Calculated properties

Task: estimate the DFT (LDA) result for NiAg (R-3m, no. 166) (remark: doubtful).
Answer: electronic DOS in a window of about ±0.2 eV centered on the Fermi energy 0.961 states/eV per atom and spin polarization near EF -25.41 %

Task: estimate the revTPSS result for Ga2PAs (P-4m2).
Answer: calculated Eg 1.3 eV
Measurements on Ga2PAs (alloy, F-43m) find a band gap of 2.0 eV (300 K).

Task: estimate the hybrid DFT (HSE06) result for MnS (P63/mmc, no. 194) (5 GPa).
Answer: net magnetic moment μ 0.0 Bohr magnetons per atom

Q: What does DFT (r2SCAN) give for Ag3Cu3Sn2 (Pm, no. 6) (remark: doubtful: it includes the strain energy of another functional's geometry)?
A: The E_f is 0.1 eV per atom.

Task: estimate the RPBE result for GeSiN2O (Cm, no. 8) (+1.2% uniaxial deformation along [001]).
Answer: calculated direct band gap 3.642 eV

Task: estimate the DFT (PBE) result for HfV3Si4 (Pmm2, no. 25) (-2% equibiaxial strain in (100)).
Answer: volume 14 Å^3/atom

Task: estimate the DFT (PBEsol) result for ZrTa3C4 (C2/m, no. 12) (+1% equibiaxial strain in (001)).
Answer: electronic DOS in a window of about ±0.4 eV centered on the Fermi energy 0.295 states/eV per atom, E(ε) − E(0) 4.823 meV/atom and ⟨σ∥⟩ (tension positive) 6.797 GPa

Task: estimate the DFT (LDA) result for C15 LaNi2 (Fd-3m) (+1% biaxial strain in the (110) plane).
Answer: calculated Eg 0.0 eV
Experiment gives unstrained LaNi2 (phase not stated) a band gap of 0 eV (a metal, no gap).

Task: estimate the PBE+rVV10L result for a freestanding sheet of SnSSe (+1.6% equibiaxial in-plane strain) (remark: without LO-TO splitting).
Answer: maximum zone-center phonon frequency (no LO-TO splitting) 313 cm⁻¹

Task: estimate the DFT (LDA) result for Zr2Ag (I4/mmm).
Answer: calculated Eg 0.0 eV

Q: What does DFT (LDA) give for wurtzite ZnS (P63mc, no. 186)?
A: The elastic stiffness coefficient c33 is 164.7 GPa and the elastic stiffness coefficient c44 is 30.56 GPa.
Measurements on it find a C33 of 138 GPa (single crystal, ultrasonic) and a C44 of 28.6 GPa.

Q: What does DFT (PBEsol) give for Mg2SnGeO6 (R3, no. 146)?
A: The static εr is 11.

Task: estimate the PET-OMat-S (machine-learned potential) result for Fe3Pt2Co3 (P-4m2, no. 115) (+0.5% equibiaxial strain in (001)).
Answer: volume 13 Å^3/atom

Q: What does PBE+U give for NiHfNb2O8 (P2, no. 3)?
A: The a is 4.810 Å, the b-axis lattice constant is 5.785 Å, the c-axis length is 5.126 Å and the conventional-cell β is 90.50 °.

Task: estimate the PBE+D3 result for γ-Si3N4 (Fd-3m).
Answer: volume 8 Å^3/atom
As measured, Si3N4 (P63/m) has a volume of 10.40 Å³/atom (295 K, diffraction).

Q: What does optB88-vdW give for Ga2NP (P3m1, no. 156) (remark: without LO-TO splitting)?
A: The maximum zone-center phonon frequency (no LO-TO splitting) is 530 cm⁻¹.

Task: estimate the DFT (r2SCAN) result for Cd7Sn (P4/mmm, no. 123) (+4.5% shear, axes [001] and [100]).
Answer: electronic DOS in a window of about ±0.2 eV centered on the Fermi energy 0.341 states/eV per atom and shear stress τ -0.503 GPa

Q: What does DFT (PBEsol) give for wurtzite CdSe?
A: The elastic stiffness coefficient c13 is 38.03 GPa, the elastic stiffness coefficient c33 is 82.38 GPa, the elastic stiffness coefficient c44 is 12.69 GPa, the isotropic Poisson ratio (VRH) is 0.370, the isotropic aggregate VP is 3.576 km/s and the transverse elastic wave velocity in the polycrystal is 1.623 km/s.
As measured, it has a C13 of 39.3 GPa (single crystal, 298 K), a C33 of 84.51 GPa (single crystal, 298 K), a C44 of 13.17 GPa (hexagonal), a Poisson's ratio of 0.37, a longitudinal speed of sound of 3.57 km/s (single crystal, low temperature, resonant Brillouin scattering) and a transverse speed of sound of 1540 m/s (hexagonal, class 6mm, piezoelectrically stiffened shear mode v4D).

Task: estimate the r2SCAN+rVV10 result for rhombohedral CrCl3 (-2.25% uniaxial deformation along [11-20]).
Answer: net magnetic moment μ 0.8 Bohr magnetons per atom
Measurements on unstrained CrCl3 (rhombohedral low-temperature phase, R-3) find a saturation moment per atom of 0.75 μB (in a saturating field, 2 K, magnetization).

Task: estimate the DFT (r2SCAN) result for a freestanding sheet of HfWSe2Te2.
Answer: average nearest-neighbor distance ⟨dNN⟩ 2.644 Å, height difference Δz between the highest and lowest atoms 3.442 Å, a 3.655 Å, b-axis lattice constant 6.324 Å and W-site bond length averaged over the 6 nearest neighbours 2.676 Å

Task: estimate the PBE+D3(BJ) result for Al2NP (P-6m2, no. 187) (remark: without LO-TO splitting).
Answer: maximum zone-center phonon frequency (no LO-TO splitting) 715 cm⁻¹

Task: estimate the DFT (PBE) result for GaY2BBi4 (P3m1, no. 156).
Answer: volume 35 Å^3/atom

Task: estimate the PBE+D3(BJ) result for Zn2NCl (R3m, no. 160) (-2% equibiaxial strain in (0001)).
Answer: a 3.374 Å, c-axis length 19.49 Å, density 4.672 g/cm3, average nearest-neighbor distance ⟨dNN⟩ 2.036 Å, minimum first-shell distance around Cl 2.419 Å and maximum distance from Cl to its first-shell neighbors 2.419 Å

Q: What does DFT (PBEsol) give for Cd2HgS3 (I-4m2, no. 119) (-2% equibiaxial strain in (001))?
A: The calculated Eg is 0.4 eV.

Q: What does DFT (PBEsol) give for beta-Cu2P2O7 (C2/m, no. 12) (+1% biaxial strain parallel to (100), zero out-of-plane strain) (remark: not the ground state)?
A: The net magnetic moment μ is 0.2 Bohr magnetons per atom.

Q: What does DFT (PBEsol) give for tetragonal PbTiO3 (P4mm) (+2.4% biaxial strain in the (001) plane)?
A: The mean electronic dielectric constant ε∞ is 7.570 and the zero-frequency electronic refractive index (directional average) is 2.751.
Experimentally, unstrained PbTiO3 (P4mm) has an electronic permittivity of 6.25 and a refractive index of 2.668 (ceramic, at 633 nm).

Task: estimate the MACE-MPA-0+D3(BJ) (machine-learned potential) result for HgZnS2 (P63mc, no. 186) (+1.6% uniaxial deformation along [11-20]).
Answer: volume 23 Å^3/atom

Task: estimate the MACE-MPA-0 (machine-learned potential) result for NaCu3OS (R3m, no. 160).
Answer: E_f -0.5 eV per atom

Q: What does DFT (PBEsol) give for Cs5NaSe3 (P-62m, no. 189)?
A: The volume is 44 Å^3/atom.

Task: estimate the PW91 result for Bi2O2Se (I4/mmm) (-0.8% uniaxial strain along [001]).
Answer: calculated Eg 0.5 eV

Task: estimate the SevenNet-l3i5 (machine-learned potential) result for Ru3Rh2 (C2/m).
Answer: minimum optical phonon frequency ω_min at the Γ point (imaginary modes negative) 87.43 cm⁻¹

Q: What does DFT (PBEsol) give for ScYAlN3 (I4mm, no. 107) (remark: doubtful: the gap is so narrow that the bands may be inverted)?
A: The me* is 0.18 m0.